{"compound": "CsRbH2Cl4", "space_group": "I422", "system": "at 0.5 GPa", "method": "HSE06", "V/N [Å3/atom]": 28.2}
{"compound": "Ni12In2AlGa", "space_group": "I4/mmm", "system": "-1.6% biaxial strain in the (001) plane", "method": "PBEsol", "V/N [Å3/atom]": 11.6}
{"compound": "AsSeO", "space_group": "I4/mmm", "method": "PBEsol", "V/N [Å3/atom]": 16.2}
{"compound": "Ca2SnO4", "space_group": "Pbam", "system": "+3% biaxial strain in the (010) plane", "expt.": "unstrained Ca2SnO4 (Pbam): volume = 13.02 Å³/atom (diffraction)", "method": "LAK", "V/N [Å3/atom]": 13.7}
{"compound": "Al1 Pd6 Te1", "space_group": "P4/mmm", "method": "HSE06", "V/N [Å3/atom]": 15.5}
{"compound": "SC16 GaAs", "space_group": "Pa-3", "expt.": "GaAs (F-43m): volume = 22.59 Å³/atom (diffraction)", "method": "rSCAN", "V/N [Å3/atom]": 21.2}
{"compound": "Al1 Li1 Ni2", "space_group": "P4/mmm", "method": "SevenNet-l3i5 (machine-learned potential)", "V/N [Å3/atom]": 11.4}
{"compound": "Hf1 N4 Ti1 V1", "space_group": "Cmc21", "method": "PBEsol", "V/N [Å3/atom]": 9.8}
{"compound": "Cu2 Ni5 Ru1", "space_group": "P-6m2", "system": "at 10 GPa", "method": "MACE-MPA-0 (machine-learned potential)", "V/N [Å3/atom]": 11.1}
{"compound": "Sn5SSe4", "space_group": "C2/m", "system": "at 3 GPa", "method": "PBEsol", "V/N [Å3/atom]": 24.6}
{"compound": "F2 H1 Li1", "space_group": "R-3m", "system": "+1.5% biaxial strain in the (11-20) plane", "method": "rSCAN", "V/N [Å3/atom]": 8.3}
{"compound": "C1 Ge4 Si4 Sn1", "space_group": "Cm", "method": "r2SCAN+SOC", "V/N [Å3/atom]": 19.9}
{"compound": "Co2 Pd1 Si4", "space_group": "R-3m", "method": "MACE-MPA-0 (machine-learned potential)", "V/N [Å3/atom]": 13.7}
{"compound": "Ag2 Al1 Ga1 S1 Se3", "space_group": "P1", "method": "PET-MAD-S 1.6 (machine-learned potential)", "V/N [Å3/atom]": 23.7}
{"compound": "As3 Mo2", "space_group": "C2/m", "system": "-1% uniaxial strain along [001]", "method": "CHGNet 0.3.0 (machine-learned potential)", "V/N [Å3/atom]": 17.6}
{"compound": "ZrCoZn5", "space_group": "P4/mmm", "system": "-1.6% biaxial strain in the (001) plane", "method": "PBEsol", "V/N [Å3/atom]": 15.2}